Computed values

Formula; Space group; System; Theory; Remark; Result; measured
Ga2AlTe3; C2/m; -; r2SCAN+D4; -; E_f -0.44 eV atom⁻¹; -
Ca2Ga2Br; P63/mmc; (0001) face; r2SCAN+rVV10; -; surface energy σ 0.47 J/m^2; -
beta-lithium gallate; -; -; hybrid DFT (HSE06); -; "theoretical Eg (direct) 5.09 eV; theoretical Eg (with SOC) 5.09 eV; crystal density 4.18 g/cm^3; E_compound − E_competing phases -100 meV atom⁻¹"; band gap = 5.6 eV (powder, optical band gap), band gap = 5.2 eV, density = 4.19 g/cm³ (orthorhombic, class 2mm)
Nb3Mo3AlSn; Pmm2; (010) face; r2SCAN+rVV10; -; surface energy σ 2.67 J/m^2; -
cesium telluride (Cs2Te); Pnma; -; HSE06+D3; -; theoretical bandgap 2.79 eV; -
Ag6MnCl12; R-3; -; r2SCAN+rVV10; the magnetic order is undecided; total magnetic moment per atom 0.07 μ_B/atom; -
D019 MoRh3; P63/mmc; (10-10) surface; DFT (r2SCAN); -; surface energy σ 2.60 J/m^2; -
AcHg2O; P21/m; -; DFT (r2SCAN); -; theoretical bandgap 0.00 eV; -
NiAs-type MgSe; P63/mmc; temperature: 300, mass of: Se, mass: 127.6; Boltzmann equation in r2SCAN+rVV10, with Se's mass set to 127.6; -; "relative coherence contribution to the lattice thermal conductivity at room temperature (BTE, r2SCAN, one element's mass changed) 2.94 %; Γ_4ph/Γ_total of heat-carrying phonons at room temperature (r2SCAN, BTE, mass of one element changed) 6.8 %; mean free path Λ50 at which the normalized cumulative κ_lat reaches 0.5 (r²SCAN BTE, one element's mass modified, T = 300 K) 19.0 nm; κL along a at room temperature (BTE, r2SCAN, one element's mass modified) 4.31 W/m-K; b-axis lattice thermal conductivity at room temperature (BTE, r2SCAN) with the atomic mass of one element changed 4.31 W/m-K; lattice thermal conductivity along the c axis at room temperature (BTE, r2SCAN, one element's mass modified) 5.78 W/m-K"; -
TaW8; I4/mmm; -; DFT (r2SCAN); -; "middle principal plasma frequency normalised by the highest 0.96; solar absorptance αs (flat surface) 38 %; plasmonic figure of merit −ε′/ε″ at 1550 nm 1.15; reflectance (1550 nm) 83 %; reflectance difference between polarizations at 1550 nm 1 points"; -
AgZn3GaS5; P1; -; hybrid DFT (HSE06); -; low-frequency dielectric constant 8.4; -
Y2VO4(AsO4); I-4m2; -; r2SCAN+U; -; "crystal density 4.52 g/cm^3; E_compound − E_competing phases 0 meV atom⁻¹"; -
SrRhBi; Pnma; (001) face; DFT (r2SCAN); perhaps lowered by a distortion; surface energy σ 0.77 J/m^2; -
beta-gallium oxyhydroxide; Pmn21; -; strained cells' stresses (r2SCAN+rVV10); -; AMSET input longitudinal modulus 304 GPa; -
Sr5Sn2P6; Pbam; -; r2SCAN+rVV10; -; "lattice contribution to the thermal conductivity along a at room temperature (Boltzmann transport, r2SCAN functional) 2.32 W/m-K; lattice thermal conductivity along the b axis at room temperature (BTE, r2SCAN) 2.31 W/m-K; lattice contribution to the c-axis thermal conductivity at room temperature from Boltzmann transport theory at the r2SCAN level 4.65 W/m-K; Λ50 at room temperature (phonon BTE, r2SCAN) 33.5 nm; mean κ_lat at room temperature with no phonon–isotope scattering (r2SCAN phonon BTE) 3.12 W/m-K; four-phonon contribution to the total scattering rate of heat-carrying phonons at room temperature (BTE, r2SCAN) 6.2 %"; -
LuMoO4; P-1; -; DFT (r2SCAN); -; "G-modulus 60 GPa; Young's modulus 152 GPa"; -
CuMgInTe3; C2221; temperature: 300, mass of: Mg, mass: 89.0; Boltzmann equation in r2SCAN, with Mg's mass set to 89; -; "relative coherence contribution to the lattice thermal conductivity at room temperature (BTE, r2SCAN, one element's mass changed) 2.48 %; Γ_4ph/Γ_total of heat-carrying phonons at room temperature (r2SCAN, BTE, mass of one element changed) 16.2 %; mean free path Λ50 at which the normalized cumulative κ_lat reaches 0.5 (r²SCAN BTE, one element's mass modified, T = 300 K) 134.9 nm; κL along a at room temperature (BTE, r2SCAN, one element's mass modified) 5.16 W/m-K; b-axis lattice thermal conductivity at room temperature (BTE, r2SCAN) with the atomic mass of one element changed 6.29 W/m-K; lattice thermal conductivity along the c axis at room temperature (BTE, r2SCAN, one element's mass modified) 6.53 W/m-K"; -
ordered In0.5Al0.5Sb; P-4m2; -; Boltzmann equation in r2SCAN; -; "r2SCAN BTE coherent share of κ_lat at room temperature 0.21 %; κph anisotropy ratio (max/min, 300 K, r2SCAN-BTE) 1.30; minimum principal component of κph(300 K) from the BTE at the r²SCAN level 14.26 W/m-K; r2SCAN BTE mode-averaged phonon linewidth normalized by frequency at room temperature 0.51 %; lattice thermal conductivity (κxx + κyy + κzz)/3 at room temperature in r2SCAN 17.06 W/m-K"; -
Cd3In2S6; R3; -; DFT (r2SCAN); -; electronic part of the relative permittivity at the r²SCAN level 5.35; -
MgIn2Bi; P4/mmm; -; r2SCAN+rVV10; -; "G-modulus 6 GPa; Young's modulus 17 GPa"; -
PbSiO3; P2/c; -; HSE06, on the structure from r2SCAN0, of the electrons alone, at long wavelengths; -; "refractive index n (HSE06) 1.871; HSE06 birefringence 0.015"; refractive index = 1.968 (alamosite, at 589 nm, greatest principal value), size of the birefringence = 0.021 (alamosite, single crystal, at 589 nm)
pseudowollastonite-type BaGeO3; C2/c; -; r2SCANh; -; E_f -2.52 eV atom⁻¹; -
BaCaSn; Pnma; -; HSE06 with spin-orbit coupling; -; "n-side electron DOS mass 0.40 mₑ; theoretical difference between the lowest direct and fundamental band gaps (E_dir − Eg) 0.04 eV"; -
rock-salt ScN; Fm-3m; (100) surface; DFT (r2SCAN); -; E_vac − E_VBM 3.69 eV; -